Computed values

* wolframite indium orthotantalate in P2/c, ε_biax = -1% in the (001) plane: r2SCAN average volume per atom 12.0 Å3/atom [observed: unstrained InTaO4 (P2/c): volume 11.98 Å³/atom (diffraction)]
* Lu3GaN in Pm-3m: rev-vdW-DF2 average volume per atom 19.2 Å3/atom
* Rb2TiF4Cl2 in C2/m: SevenNet-0 (machine-learned potential) average volume per atom 22.4 Å3/atom
* ordered Ge0.5Si0.5C in P-6m2, under an applied pressure of 3 GPa: PET-OMAD-S+D3(BJ) (machine-learned potential) average volume per atom 13.0 Å3/atom
* CrAs2 (chromium diarsenide) in P-6m2: PET-OMat-S+D3(BJ) (machine-learned potential) average volume per atom 16.6 Å3/atom
* Ti2NbGe2Si4 in C222: PBEsol average volume per atom 14.5 Å3/atom
* Zn3S2Te in I-4m2, uniaxial strain ∥ [001]: -0.5%: LDA average volume per atom 21.7 Å3/atom
* Ca2PdRh in Fm-3m: LDA average volume per atom 18.8 Å3/atom